Calculated properties

crystal	symmetry	case	lab value	theory	remark	result
Cs2CuBiBr6	P4/mmm	-	-	DFT (PBEsol)	-	energy of formation -1.16 eV per atom
Cd4AlVO8	P2/m	-	-	DFT-LDA	doubtful: it includes the strain energy of another functional's geometry	energy of formation -1.92 eV per atom
NiPt	P-6m2	+2.4% strain applied along the [0001] axis	-	MEAM (force field)	-	volume 13.4 Å³ per atom
Ba3P	P6_3/mcm	2 GPa	-	DFT (PBEsol)	-	density of states within about 0.2 eV of the Fermi level 1.246 states/eV per atom
Ga2Sb2S3Te2Se	-	sheet	-	AM05	-	calculated smallest direct gap 0.759 eV
Sb2GaP2As	P3m1	with the lattice vectors of In2GaP2As	-	DFT (PBEsol)	-	density of states within about 0.2 eV of the Fermi level 0.429 states/eV per atom
2H-WS2	-	-	volume = 17.68 Å³/atom (diffraction)	optB88-vdW	-	volume 18.5 Å³ per atom
CaTl2C2	P-3m1	-	-	DFT-LDA	doubtful: it includes the strain energy of another functional's geometry	energy of formation 0.93 eV per atom